| Formula | Symmetry | System | measured | Functional | Remark | Volume [Å³ per atom] |
|---|---|---|---|---|---|---|
| BaZn2O3 (barium zinc oxide) | Cmmm | - | - | PBEsol | - | 15.5 |
| ordered Ba0.5Sr0.5Al2Te2Se2 | C222 | - | - | PBEsol | - | 30.5 |
| UPb | Pm-3m | - | UPb (I41/amd): volume 27.57 Å³/atom (diffraction) | r2SCAN | - | 28.3 |
| Pd2Pb3 | P63/mmc | - | - | PBEsol | - | 23.5 |
| Mg6SeS2Te3 | P31m | (0001) plane strained biaxially by -0.5% | - | PBEsol | - | 28.0 |
| Hf2SnSiO8 | Cmm2 | - | - | PBEsol | - | 11.1 |
| C10H7N3 | P-1 | - | volume 10.56 Å³/atom (293 K, diffraction) | PET-MAD-S 1.6+D3(BJ) (machine-learned potential) | - | 10.3 |
| Sn2H2Cl4 | P2_1/c | - | - | r2SCAN+rVV10 | - | 24.6 |
| Ti3Co3NiPtAl2 | Cm | under uniaxial strain of -1.2% in the [010] direction | - | r2SCAN | - | 13.3 |
| PtGe6S2Se5 | C2/m | at 2 GPa | - | r2SCAN | doubtful: it relaxed to a cell whose proportions differ from the given one's by over 8% | 21.8 |
| ordered Hf1.5Ti0.5CO | P-3m1 | - | - | r2SCAN | - | 11.8 |
| NaLiAuF6 (sodium lithium gold fluoride) | P-31c | - | - | r2SCAN | - | 12.8 |